DFT results

formula & symmetry & theory & volume [Å³/atom] & experimental value \\
\hline
YbAg5 & P63mc & r²SCAN & 20 & - \\
antifluorite rubidium oxide & - & r²SCAN & 26 & volume = 25.52 Å³/atom (diffraction) \\
KBe(CO3)F & P3 & r²SCAN & 12 & - \\
Y$_{2}$TiSiO$_{7}$ & P2$_{1}$, monoclinic & r²SCAN & 14 & - \\
HfTiNi & Ima2, orthorhombic & r²SCAN & 16 & - \\
Ni$_{2}$CaLiN$_{2}$ & P$\bar{4}$m2 & r²SCAN & 13 & - \\
KMgBr$_{3}$ & P6$_{3}$/mmc, hexagonal & r2SCAN+rVV10 & 30 & - \\
NbHS$_{2}$ & P6$_{3}$/mmc, hexagonal & r²SCAN & 16 & - \\
MgWB4 & Cmmm & r²SCAN & 10 & - \\
ordered Ba$_{0.5}$Sr$_{0.5}$ & Pm$\bar{3}$m, cubic & r²SCAN & 61 & - \\
KAg$_{4}$As$_{2}$ & R$\bar{3}$m, rhombohedral & r2SCAN+rVV10 & 22 & - \\
Hf$_{3}$Ru$_{2}$Pd & P$\bar{3}$m1, trigonal & r²SCAN & 17 & - \\
PdPt3 & Pm-3m & r²SCAN & 15 & - \\
WSCl4 & I4 & r2SCAN+D4 & 28 & WSCl4 (P-1): volume = 26.27 Å³/atom (diffraction) \\
LuSI & Pmmn, orthorhombic & r2SCAN+rVV10 & 32 & - \\
LiMg$_{4}$Sb$_{3}$ & R$\bar{3}$m, rhombohedral & r2SCAN+rVV10 & 25 & - \\